[PBE] simple cubic Bi in Pm-3m, no. 221: length of lattice vector a = 3.278 Å, calculated density = 9.855 g/cm3, average distance from each atom to its closest neighbor = 3.278 Å, minimum distance from Bi to any other atom = 3.278 Å; vs experiment: Bi (rhombohedral, R-3m): density = 9.8 g/cm³ (298 K)
[PBE0] RbSnBr3 in Pm-3m: theoretical bandgap = 2.1 eV
[LDA] Ni: net magnetic moment μ = 0.6 μ_B/atom; vs experiment: saturation moment per atom = 0.61 μB (fcc, 298 K)
[PBE0@PBE] Rb2SnBrClI4 in I4mm, no. 107, constrained to the Cs2SnBrClI4 lattice: theoretical direct band gap = 1.979 eV
[PBEsol] YAlO3 in Imma: orientationally averaged effective hole mass (harmonic average) = 0.985 mₑ, isotropic shear modulus μ (Hill approximation) = 104.2 GPa, modulus of elasticity (Hill average) = 266.4 GPa, Poisson's ratio (Hill) = 0.278, isotropic aggregate VP = 7.925 km s⁻¹; vs experiment: YAlO3 (Pnma): longitudinal speed of sound = 8.127 km/s (isotropic value from measured K)
[PBEsol] Hf2Co12P7 in P-6, spins ferromagnetic: volume = 11 A^3/atom
[Stillinger-Weber (force field)] ordered HgS0.5Te0.5 in P3m1, no. 156, -2% [0001] uniaxial strain: energy difference ΔE with respect to the unstrained lattice = 2.022 meV atom⁻¹, uniaxial stress (+ tensile, − compressive) = -1.112 GPa
[PET-OMAD-S (machine-learned potential)] B2 MgAg in Pm-3m, at 4 GPa: volume = 17 A^3/atom; vs experiment: MgAg (Pm-3m) at ambient pressure: volume = 18.00 Å³/atom (diffraction)
[SevenNet-0 (machine-learned potential)] Mg4CdZnO6 in P-3m1, no. 164, -2% [11-20] uniaxial strain: energy difference ΔE with respect to the unstrained lattice = 2.562 meV atom⁻¹, uniaxial stress (+ tensile, − compressive) = -4.002 GPa
[PBE] ordered Ga0.5Al0.5N in P3m1, no. 156, (0001) in-plane biaxial strain of -0.8% (remark: without LO-TO splitting): highest optical phonon frequency at Γ = 691 1/cm
[r2SCAN+rVV10] ordered In0.75Ga0.25Se0.5S0.5 in P3m1, no. 156, -3% (0001) biaxial strain, out-of-plane dimension fixed: theoretical bandgap = 1.5 eV
[PBEsol] 3R-CuRhO2 (remark: doubtful): static k value = 13